Computed values

formula  space group  system  theory  result  expt.
Cd2TeO5  Cmcm  -  r²SCAN  B<sub>0</sub> 131 GPa  -
Sc<sub>3</sub>Se<sub>4</sub>  Cmmm  -  r2SCAN, from the optical spectrum  plasma frequency of the Drude term 3.40 eV  -
SnZrCa<sub>2</sub>N<sub>4</sub>  R-3m  (01-18) face  r2SCAN+rVV10  γ<sub>surf</sub> 1.2 J/m2  -
MnZn<sub>2</sub>O<sub>3</sub>  Cc  -  r2SCAN+U  shear modulus μ 35 GPa; E-modulus 96 GPa  -
Ni<sub>5</sub>Mg<sub>5</sub>Sb  P3m1  (0001) face, ISPIN = 1  r²SCAN  γ<sub>surf</sub> 1.0 J/m2  -
CsSbP<sub>2</sub>O<sub>7</sub>  C2  -  r²SCAN  crystal density 3.68 g/cm3; energy relative to competing phases 45 meV/atom; cohesion energy 4.89 eV/atom  -
Mg3Ti3O2N4  P-3m1  -  r²SCAN  enthalpy of formation -2.2 eV/atom  -
GaZnGeN<sub>3</sub>  Cm  -  DD-RSH-CAM with spin-orbit coupling  calculated band gap 2.9 eV  GaZnGeN3 (alloy, P63mc): band gap = 3.03 eV (diffuse reflectance)
2H-SnS<sub>2</sub>  P-3m1  -  r²SCAN  magnetic moment per atom 0.0 μ_B/atom  -
Zr<sub>7</sub>N<sub>8</sub>  Fm-3m  -  r²SCAN  volume 13 A^3/atom  -
BaZn(CO3)2  R-3c  -  HSE06  magnetic moment per atom 0.0 μ_B/atom  -
Ga<sub>2</sub>NaAs<sub>2</sub>  R-3m  -  r²SCAN  root-mean-square Fermi speed ⟨v_F²⟩^(1/2) 5.28 10⁵ m/s; ω<sub>p</sub>,a 2.91 eV; intraband plasma frequency for b-axis polarisation 2.91 eV; ω<sub>p</sub>,c 1.16 eV  -